HSE06 run on anti-ReO3 copper(I) nitride (remark: without LO-TO splitting) finished: highest-frequency Γ mode without LO–TO splitting = 660 1/cm [measured: Cu3N (cubic anti-ReO3, Pm-3m): highest zone-centre phonon = 629.1 cm⁻¹ (film, FTIR reflectivity and transmissivity)]